{"formula": "monoclinic AgAlSeS", "sg": "#9", "case": "hole transport", "xc": "r2SCAN + SOC", "Seebeck coefficient at 300 K (doping 1e+18 per cm³) [μV/K]": 652, "Seebeck coefficient at 300 K (doping 1e+19 per cm³) [μV/K]": 456, "Seebeck coefficient at 300 K (doping 1e+20 per cm³) [μV/K]": 275, "Seebeck coefficient at 300 K (doping 1e+21 per cm³) [μV/K]": 129}
{"formula": "Sb8S9", "sg": "R-3m", "xc": "r2SCAN+rVV10", "states at Fermi level with spin-orbit coupling [per eV per atom]": 0.04}
{"formula": "trigonal AgMgGaF6", "sg": "#163", "case": "hole transport", "xc": "HSE06 + SOC", "remark": "The holes are so heavy that they may hop rather than move in bands, which the calculation assumes", "Seebeck coefficient at 600 K (doping 1e+18 per cm³) [μV/K]": 846, "Seebeck coefficient at 600 K (doping 1e+19 per cm³) [μV/K]": 648, "Seebeck coefficient at 600 K (doping 1e+20 per cm³) [μV/K]": 449, "Seebeck coefficient at 600 K (doping 1e+21 per cm³) [μV/K]": 249}
{"formula": "tetragonal Mg2CrF6", "sg": "#136", "xc": "HSE06", "electronic permittivity": 2.08, "refractive index": 1.44, "birefringence": 0.014, "reflectance below the gap": 0.033, "electronic polarisability [Å³ per formula unit]": 6.50}
{"formula": "monoclinic Ca2PtRhO6", "sg": "#12", "xc": "r2SCAN", "rms displacement along one axis at 298 K (Ca) [Å]": 0.074, "rms displacement along one axis at 298 K (Pt) [Å]": 0.050, "rms displacement along one axis at 298 K (Rh) [Å]": 0.052, "rms displacement along one axis at 298 K (O) [Å]": 0.071}
{"formula": "orthorhombic silver orthothiophosphate (Ag3PS4)", "sg": "#31", "xc": "r2SCAN", "mean longitudinal polar phonon [meV]": 25}
{"formula": "monoclinic lutetium orthoniobate (LuNbO4)", "sg": "#13", "case": "at 300 kelvin", "xc": "r2SCAN", "cubic forces at classical thermal displacements percent of harmonic": 14, "four phonon percent of heat carrying phonons scattering": 5, "tunnelling percent of conductivity": 7}
{"formula": "BeSeO3·H2O", "sg": "P212121", "xc": "r2SCAN", "percent change of axes for 1 percent of volume (a)": 0.70, "percent change of axes for 1 percent of volume (b)": 0.26, "percent change of axes for 1 percent of volume (c)": 0.04}
{"formula": "monoclinic Gd2Ti4O11", "sg": "#15", "xc": "r2SCAN", "rms displacement at 298 K (O, a) [Å]": 0.085, "rms displacement at 298 K (O, b) [Å]": 0.079, "rms displacement at 298 K (O, c) [Å]": 0.077}
{"formula": "tetragonal AgGa3As2Se2", "sg": "#115", "xc": "r2SCAN", "rms displacement along one axis at 298 K (Ag) [Å]": 0.183, "rms displacement along one axis at 298 K (Ga) [Å]": 0.099, "rms displacement along one axis at 298 K (As) [Å]": 0.090, "rms displacement along one axis at 298 K (Se) [Å]": 0.114}
{"formula": "B2 RhIn", "xc": "r2SCAN", "rms displacement along one axis at 0 K (Rh) [Å]": 0.037, "rms displacement along one axis at 0 K (In) [Å]": 0.034}
{"formula": "La2MgO4", "sg": "Cmce", "xc": "r2SCAN", "electronic permittivity": 4.45, "ionic permittivity": 30.5, "refractive index": 2.11, "birefringence": 0.113, "reflectance below the gap": 0.127, "electronic polarisability [Å³ per formula unit]": 12.3}
{"formula": "monoclinic Cs2SnS3", "sg": "#12", "xc": "r2SCAN+rVV10", "rms displacement at 298 K (Cs, a) [Å]": 0.193, "rms displacement at 298 K (Cs, b) [Å]": 0.187, "rms displacement at 298 K (Cs, c) [Å]": 0.173, "rms displacement at 298 K (Sn, a) [Å]": 0.152, "rms displacement at 298 K (Sn, b) [Å]": 0.148, "rms displacement at 298 K (Sn, c) [Å]": 0.134}
{"formula": "stannite-type copper zinc tin selenide", "xc": "r2SCAN", "remark": "without LO-TO splitting", "highest zone-center phonon frequency [cm-1]": 228, "lab value": "Cu2ZnSnSe4 (I-4): highest zone-centre phonon = 236 cm⁻¹ (powder, Raman)"}
{"formula": "Sr2NI", "sg": "R-3m", "xc": "r2SCAN+rVV10 and r2SCAN", "strongest Raman line [cm-1]": 194, "strongest Raman line percent of area": 97, "strongest Raman line efficiency [×10⁻⁹ per cm per sr]": 620, "total Raman efficiency [×10⁻⁹ per cm per sr]": 640, "mean electronic permittivity": 5.04}
{"formula": "BaSn2S3", "sg": "P21/m", "case": "electrons", "xc": "HSE06 + SOC", "Seebeck coefficient at 300 K (doping 1e+18 per cm³) [μV/K]": -511, "Seebeck coefficient at 300 K (doping 1e+19 per cm³) [μV/K]": -313, "Seebeck coefficient at 300 K (doping 1e+20 per cm³) [μV/K]": -122, "Seebeck coefficient at 300 K (doping 1e+21 per cm³) [μV/K]": -13}
{"formula": "Ba2AlTe4", "sg": "P21/m", "case": "electrons", "xc": "r2SCAN + SOC", "remark": "The undoped crystal's own electrons and holes change the coefficient by 10 μV/K or more up to 10²¹ per cm³ at 300 K, up to 10²¹ at 600 K and up to 10²¹ at 900 K, and the second set's often at heavier doping and lower temperature too. Those values, of which some even have their sign reversed, hang on the overlap, and on giving electrons and holes the same relaxation time. r2SCAN can close a real gap. HSE06 gives these bands no gap", "highest power factor over relaxation time (300 K) [×10¹⁰ W/(m K² s)]": 2.9, "highest power factor over relaxation time (600 K) [×10¹⁰ W/(m K² s)]": 0.0011, "highest power factor over relaxation time (900 K) [×10¹⁰ W/(m K² s)]": 0.00045}
{"formula": "triclinic Bi2MgF12", "sg": "#2", "xc": "r2SCAN+rVV10", "formation energy [eV/atom]": -2.40}
{"formula": "Ba3ScIrO6", "sg": "R-3c", "case": "at 600 K", "xc": "r2SCAN", "cubic forces at classical thermal displacements percent of harmonic": 22, "four phonon percent of heat carrying phonons scattering": 8, "tunnelling percent of conductivity": 14}
{"formula": "orthorhombic dimagnesium tricarbide (Mg2C3)", "sg": "#58", "case": "at 300 kelvin", "xc": "r2SCAN", "lattice thermal conductivity [W/(m K)]": 29, "isotopically pure lattice thermal conductivity [W/(m K)]": 31, "lattice thermal conductivity in 100 nm grains [W/(m K)]": 17, "lattice thermal diffusivity [mm²/s]": 13, "isochoric heat capacity [MJ/(m³ K)]": 2.21, "heat capacity weighted anharmonic linewidth percent of frequency": 0.79}
{"formula": "trigonal palladium thiophosphate (Pd3P2S8)", "sg": "#164", "xc": "r2SCAN+rVV10", "rms displacement at 298 K (Pd, c) [Å]": 0.114, "rms displacement at 298 K (Pd, perpendicular to c) [Å]": 0.114, "rms displacement at 298 K (P, c) [Å]": 0.104, "rms displacement at 298 K (P, perpendicular to c) [Å]": 0.124, "rms displacement at 298 K (S, c) [Å]": 0.122, "rms displacement at 298 K (S, perpendicular to c) [Å]": 0.137}
{"formula": "rhombohedral CsLaS2", "sg": "#166", "xc": "r2SCAN+rVV10", "highest phonon frequency [cm-1]": 279, "highest longitudinal phonon frequency at gamma [cm-1]": 279, "mean phonon frequency [cm-1]": 139, "Debye temperature of the mean phonon frequency [K]": 268, "widest phonon gap [cm-1]": 21, "zero point energy [meV/atom]": 25.9}
{"formula": "cubic Sr2Pt3O9", "sg": "#197", "xc": "r2SCAN", "mean phonon frequency [cm-1]": 358, "Debye temperature of the mean phonon frequency [K]": 686, "widest phonon gap [cm-1]": 37, "zero point energy [meV/atom]": 66.5, "isochoric specific heat at 298 K [J/(g K)]": 0.293}
{"formula": "α-MnMoO4-type CrVO4", "sg": "C2/m", "case": "at 600 K", "xc": "r2SCAN+U", "frequency below which heat is carried in 100 nm grains (50%) [cm-1]": 84, "frequency below which heat is carried in 100 nm grains (90%) [cm-1]": 333}